- zinc-blende ZnS in F-43m, +0.8% biaxial strain in the (110) plane: DD-RSH-CAM calculated direct gap E_g,dir 3.938 eV; vs measured: unstrained ZnS (β, F-43m): band gap = 3.6 eV (0 K)
- BaMgSe2 (barium magnesium selenide) in P63/mmc: HSE12+SOC calculated band-gap energy 2.8 eV
- LiGaSeS in I212121, +1.5% biaxial strain in the (001) plane, other dimensions held: PBEsol (remark: without LO-TO splitting) highest phonon wavenumber at q = 0 (without LO–TO splitting) 340 1/cm
- 3R-GaSe, -2% uniaxial strain along [1-100]: HSE06+D3 calculated band-gap energy 2.0 eV; vs measured: unstrained GaSe (R3m): band gap = 2.0 eV
- CrAlCl6 in R-3: mBJ (remark: doubtful) reciprocal of the direction-averaged inverse hole effective mass 4.767 m_0
- RuAu in P-3m1: HSE06 C13 114.9 GPa, C33 265.7 GPa, C44 28.83 GPa, Voigt-Reuss-Hill Poisson ratio ν_VRH 0.352, v_L (polycrystal) 4.276 km s⁻¹, transverse wave speed c_T in a polycrystalline solid 2.044 km s⁻¹
- MgIrCu2 intermetallic in P4/mmm: LDA formation enthalpy -0.1 eV/atom
- MgIr4Zn2Ga in P4/mmm: LDA (remark: doubtful: it includes the strain energy of another functional's geometry) formation enthalpy -0.3 eV/atom
- V2MoFe intermetallic in Fm-3m, on the lattice of V2CrFe: SevenNet-0 (machine-learned potential) (remark: without LO-TO splitting) highest phonon wavenumber at q = 0 (without LO–TO splitting) 255 1/cm
- Ga2TeSe2 in Cm: r²SCAN+D3(BJ) (remark: doubtful) reciprocal of the direction-averaged inverse hole effective mass 0.361 m_0
- RbMgSb (rubidium magnesium antimonide) in P4/nmm, at 1 GPa: LDA (remark: without LO-TO splitting) highest phonon wavenumber at q = 0 (without LO–TO splitting) 271 1/cm
- CaInO2Cl in C2/m: revM11 calculated direct gap E_g,dir 10.02 eV
- TaWS2Te2 in P3m1: LDA calculated band-gap energy 0.0 eV
- PbSnSSe in R-3m: PBEsol C44 50.71 GPa, Voigt-Reuss-Hill Poisson ratio ν_VRH 0.263, v_L (polycrystal) 3.785 km s⁻¹, transverse wave speed c_T in a polycrystalline solid 2.146 km s⁻¹, Debye temperature from elastic constants 239.9 K
- Y2GeO5 in Cmc21, on the lattice of Bi2GeO5: PBEsol lowest zone-center optical phonon frequency (negative if imaginary) 54.81 1/cm, direction-averaged optical dielectric constant 3.905, n_avg (long-wavelength limit, mean over directions) 1.976; vs measured: unstrained Y2GeO5 (phase not stated): refractive index = 1.848
- Mg2Zn3Te5 (magnesium zinc telluride) in R3m: r2SCAN static dielectric constant ε_0 9
- HfPtNiZn in F-43m, +2% biaxial strain in the (111) plane, other dimensions held: r2SCAN DOS within ~0.2 eV of E_F 0.542 states/eV per atom, average Fermi velocity 5.446 10⁵ m/s, E_strained − E_unstrained 14.31 meV per atom, half-trace of the in-plane stress tensor (compression negative) 7.219 GPa
- Ga3B2NP4 in R3m: HSE03 calculated direct gap E_g,dir 0.224 eV
- AgInSeTe in I212121: evGW@r²SCAN calculated band-gap energy 0.8 eV
- LaZn2Al2 intermetallic in P4/mmm: r2SCAN (remark: without LO-TO splitting) highest phonon wavenumber at q = 0 (without LO–TO splitting) 298 1/cm
- IrPt in P4/nmm: PBEsol lowest zone-center optical phonon frequency (negative if imaginary) 89.32 1/cm
- Cs4Rb2PAs in P-6m2: PET-OMAD-S (machine-learned potential) (remark: without LO-TO splitting) highest phonon wavenumber at q = 0 (without LO–TO splitting) 123 1/cm
- Sn7Sb (tin antimonide) in I-42m: PBEsol (remark: without LO-TO splitting) highest phonon wavenumber at q = 0 (without LO–TO splitting) 137 1/cm
- BaTa2P2 (barium tantalum phosphide) in I4/mmm: r²SCAN+SOC formation enthalpy -0.9 eV/atom